- ReAlSi (space group Cmcm, #63): r²SCAN formation energy -0.47 eV/atom
- IrTe6Cl3 (space group R-3c, #167): r2SCAN+D4 formation energy -0.45 eV/atom
- ordered Ga0.5Al0.5ICl (space group C2, #5): r2SCAN+D4 formation energy -1.05 eV/atom
- NaLiWO4 (space group Pnma, #62): r²SCAN formation energy -2.26 eV/atom
- B2 TmTl: r²SCAN formation energy -0.39 eV/atom
- SrCuTeF (space group P4/nmm, #129): r2SCAN+rVV10 formation energy -2.14 eV/atom
- tin diiodide (space group C2/m, #12): r2SCAN+rVV10 formation energy -0.52 eV/atom; vs expt.: formation enthalpy -144 kJ/mol (at 298 K, from heats of solution)
- Ca2Cu (space group Pnma, #62): r²SCAN formation energy -0.08 eV/atom
- lithium aluminum disulfide (space group Pna21, #33): r2SCAN+rVV10 formation energy -1.47 eV/atom
- CuTeI (space group P21/c, #14): r2SCAN+rVV10 formation energy -0.14 eV/atom
- ordered BaCd0.5Zn0.5S2 (space group Cm, #8): r2SCAN+rVV10 formation energy -1.65 eV/atom
- ScPtZn (space group Pnma): r²SCAN formation energy -0.99 eV/atom
- PdBi (space group P63/mmc): r2SCAN+rVV10 formation energy -0.31 eV/atom
- K4AuBO3 (space group P-6m2): r2SCAN+rVV10 formation energy -1.59 eV/atom
- RbLaO2 (space group R-3m, #166): r²SCAN formation energy -2.80 eV/atom
- Ba3Pt2Bi2I (space group R-3m): r2SCAN+rVV10 formation energy -1.19 eV/atom
- RbYSe2 (space group R-3m): r2SCAN+rVV10 formation energy -2.04 eV/atom
- Sr3TbHg3Tl (space group R-3m, #166): r²SCAN formation energy -0.55 eV/atom
- ordered K0.25Na0.75Cl (space group Pm-3m, #221): r2SCAN+rVV10 formation energy -2.13 eV/atom
- YAuSi (space group P63mc): r²SCAN formation energy -0.92 eV/atom
- PdPb (space group Pm-3m, #221): GGA-PBEsol formation energy -0.15 eV/atom
- barium disilicide (space group R-3m, #166): r²SCAN formation energy -0.29 eV/atom; vs expt.: BaSi2 (Pnma): formation enthalpy -36.6 kcal/mol (298 K)
- MgNb2O3N2 (space group Cmcm, #63): r²SCAN formation energy -2.18 eV/atom
- ScMgPt2 (space group P4/mmm, #123): r²SCAN formation energy -1.14 eV/atom
- YZrSCl2 (space group C2/m, #12): r²SCAN formation energy -1.97 eV/atom
- RbClF2 (space group P4/mmm, #123): r2SCAN+rVV10 formation energy -1.84 eV/atom
- Rb2AgRhI6 (space group Fm-3m): r2SCAN+rVV10 formation energy -0.82 eV/atom
- Mo3B4 (space group Immm, #71): r²SCAN formation energy -0.43 eV/atom
- AlIrO4 (space group Cmmm): r²SCAN formation energy -1.84 eV/atom
- LaIrP (space group I41md, #109): r²SCAN formation energy -1.32 eV/atom
- BaAuBr (space group P-3m1, #164): r2SCAN+rVV10 formation energy -1.53 eV/atom
- ZnInAlS4 (space group I-4): r2SCAN+rVV10 formation energy -1.01 eV/atom